When CaO (Fm-3m) is measured, the volume is 13.91 Å³/atom (diffraction). Calculations on quicklime with GGA-PBE yield a volume per atom of 14.1 Å3/atom.
With SevenNet-0 (machine-learned potential), we obtain for SnPbZrTiO6 [Pmm2] a volume per atom of 14.4 Å3/atom.
Calculations on LiCrSSe [R3m] with PET-OMat-S (machine-learned potential) yield a volume per atom of 17.2 Å3/atom.
Calculations on Pd4Se5S3 [R3] with GGA-PBE yield a volume per atom of 19.4 Å3/atom.